Computed values

- kesterite CZTSe, -2.25% [001] uniaxial strain: GGA-PBE mean lateral strain ε_lat 0.864 %
- manganese ruthenium oxide MnRuO3 (space group R3c), +2% (0001) biaxial strain, out-of-plane dimension fixed: GGA-PBE calculated VBM–CBM gap 0.0 eV
- fcc ruthenium, external pressure of 4 GPa: r²SCAN volume per atom 13 A^3/atom [measured: Ru (P63/mmc) at ambient pressure: volume = 13.57 Å³/atom (diffraction)]
- Cd4Se3Te (space group P3m1): HSE06@PBE calculated smallest direct gap 0.830 eV
- Hf2Ti3N5 (space group Immm), +1.5% biaxial strain in the (010) plane: GGA-PBEsol a 3.113 Å, cell length b 4.326 Å, c lattice constant 15.53 Å, ρ 9.064 g/cm3, mean nearest-neighbour distance 2.150 Å, d_min(Hf–first shell) 2.163 Å
- ordered Ta0.5Nb0.5P (space group Pmm2), -0.8% [010] uniaxial strain: GGA-PBE density of states N(E) averaged over approximately E_F ± 0.2 eV 0.197 states/eV per atom, E_strain 0.970 meV atom⁻¹, uniaxial stress (tension positive) -2.438 GPa
- intermetallic TiTaRu2 (space group P4/mmm): r²SCAN (remark: without LO-TO splitting) top zone-centre optical mode 279 cm^-1
- BP (space group Fm-3m): MACE-MPA-0 (machine-learned potential) total energy per atom referenced to the zinc-blende (B3) structure 1021 meV atom⁻¹
- Ga3As2Sb (space group Cm): PET-OMAD-S (machine-learned potential) volume per atom 25 A^3/atom
- A15 Nb3Sb, (111) biaxial strain, ε = +2%: DFT-LDA density of states N(E) averaged over approximately E_F ± 0.2 eV 0.609 states/eV per atom
- intermetallic MgLa6Ga (space group P4/mmm): r²SCAN volume per atom 32 A^3/atom
- Li3KH8N4 (space group I-4), using the AgLi3H8N4 cell parameters: WC calculated smallest direct gap 2.910 eV
- sodium lithium telluride NaLiTe (space group P4/nmm): GGA-PBEsol calculated smallest direct gap 2.167 eV
- indium monosulfide (InS), isolated sheet, in-plane uniaxial ε = +1.5%, ⊥ shortest lattice translation: PBE+SOC ionisation energy 6.2 eV
- ZrSi3O8 (space group C2): GGA-PBEsol average nearest-neighbor distance at the 4-coordinate Zr site 1.947 Å
- Rb4GeS4 (space group P-43m), (001) biaxial strain, ε = -4.5%: HSE06@PBE calculated smallest direct gap 3.596 eV
- intermetallic Mo6CoAg (space group Pm-3): DFT-LDA density of states N(E) averaged over approximately E_F ± 0.2 eV 1.233 states/eV per atom, maximum local spin moment 0.048 μB
- AlB2-type yttrium diboride: GGA-PBE volume per atom 12 A^3/atom [measured: volume = 11.98 Å³/atom (diffraction)]
- Ta2Sn2S6TeSe (space group P3m1): GGA-PBE density of states N(E) averaged over approximately E_F ± 0.4 eV 0.363 states/eV per atom
- silver indium antimonide Ag2InSb (space group P4/mmm): PET-OMat-S (machine-learned potential) volume per atom 22 A^3/atom
- magnetite (iron(II,III) oxide) (space group Fd-3m), +2.4% (001) biaxial strain, out-of-plane dimension fixed: GGA-PBE (remark: not the ground state; doubtful) density of states N(E) averaged over approximately E_F ± 0.4 eV 0.873 states/eV per atom, spin polarization around the Fermi energy -43.55 %
- Mg4SSeTe2 (space group P3m1): MACE-MPA-0 (machine-learned potential) volume per atom 30 A^3/atom
- cadmium zinc oxide CdZn2O3 (space group P63mc), +2.4% [0001] uniaxial strain: GGA-PBE (remark: doubtful: the gap is so narrow that the bands may be crossed or inverted) calculated VBM–CBM gap 0.1 eV
- cobalt ruthenium silicide Co3Ru2Si10 (space group I4/mmm): PET-OMat-S (machine-learned potential) (remark: without LO-TO splitting) top zone-centre optical mode 366 cm^-1